Computed values

CsH$_6$HfKO$_6$ [R3] | SevenNet-0 (machine-learned potential) | mean atomic volume: 12.2 A^3/atom
β-GaN, lattice parameters set to AlN values | PBEsol | average nearest-neighbor distance: 1.896 angstrom | average Ga-site bond length (4 nearest neighbors): 1.896 angstrom
AlCoCuRu [I$\bar{4}$m2] | LDA | magnetization M: 0.33 Bohr magnetons per atom
O$_4$TiZr [Cm], +1.6% uniaxial deformation along [010] | PBEsol | distance from oxygen to the furthest atom in its first coordination sphere: 2.289 angstrom | average strain perpendicular to the loading direction: -0.416 %
OPb, two-dimensional (2D) nanosheet | HSE03 | ionisation energy: 5.03 eV
Se$_3$Zr [P2$_1$/m], +1% uniaxial deformation along [010] | r²SCAN+D3(BJ) | computed E$_g$^dir: 0.986 eV
Sn2Ge2Se5S3, sheet | HSE06@PBE (remark: doubtful) | ionisation energy: 6.44 eV
O$_3$Y$_2$ [P2$_1$/m] | r2SCAN | effective mass of electrons: 0.97 m_e
As$_2$GaIn$_2$P [P$\bar{4}$m2] | PBEsol | minimum optical phonon frequency ω$_{min}$ at the Γ point (imaginary modes negative): 40.29 cm-1
Cu$_2$O$_2$Sr [I4$_1$/amd], -1% isotropic strain within the (110) plane | r2SCAN | a: 5.469 angstrom | lattice constant c: 9.744 angstrom | mass density: 5.625 g/cc | average nearest-neighbor distance: 1.954 angstrom | shortest O–neighbor distance in the first coordination shell: 1.835 angstrom | distance from oxygen to the furthest atom in its first coordination sphere: 1.835 angstrom [lab value: unstrained Cu2O2Sr (I41/amd): a = 5.469, c = 9.826 Å (powder), density 5.54 g/cm³ (single crystal, X-ray density, X-ray diffraction)]
Ag$_3$In$_4$ [I4/mmm], +1.5% isotropic strain within the (001) plane | PET-OMat-S (machine-learned potential) | strain energy: 1.325 meV per atom | avg. in-plane stress (+ = tension): 0.559 GPa
Se [P3$_1$21] | SCAN (remark: doubtful: it relaxed to a cell whose proportions differ from the given one's by over 8%) | computed band gap E$_g$: 1.24 eV [lab value: band gap 1.84 eV (gray, helical chains)]